Calculated properties

SevenNet-0 (machine-learned potential) gives tetragonal SrHfO3 [I4/mcm] an energy of formation of -3.43 eV/atom. As measured, SrHfO3 (Pnma) has a formation enthalpy of -1784 kJ/mol (298 K, Kubaschewski's thermochemical tables).
GGA-PBEsol predicts that Hg3SSeTe [Imm2] has an energy of formation of -0.06 eV/atom.
DFT-LDA gives WReS2Se2 [No. 156] (remark: doubtful: it includes the strain energy of another functional's geometry) an energy of formation of -0.57 eV/atom.
GGA-PBE gives PbAuPr [No. 194] an energy of formation of -0.62 eV/atom.